Calculated properties

CuK2NbS4 [Fddd, no. 70] by HSEsol -> E_f -1.2 eV per atom
Cu2SnS3 [Cc] by r2SCAN -> cohesive energy per atom 3.72 eV per atom
cubic Laves phase GdIr2 by revPBE -> total magnetic moment per atom 2.3 Bohr magnetons per atom [observed: saturation moment per atom 2.28 μB (cubic Laves)]
cubic spinel CdCr2O4 by revPBE+D3 (remark: of the electrons alone, at long wavelengths) -> refraction index 2.45, birefringence Δn 0.000
Ge3Mo5 [P63/mcm, no. 193] by PBE -> E_f 0.0 eV per atom
B6Ca [Pm-3m, no. 221] by r2SCAN+D4 -> K0 157 GPa [observed: bulk modulus 170 GPa (powder, synchrotron XRD in a diamond anvil cell at room temperature)]
skutterudite CeRu4Sb12 by HSE06 -> volume per atom 23 Å^3/atom
H9K2Re [P-62m, no. 189] by optB88-vdW -> E_f -0.3 eV per atom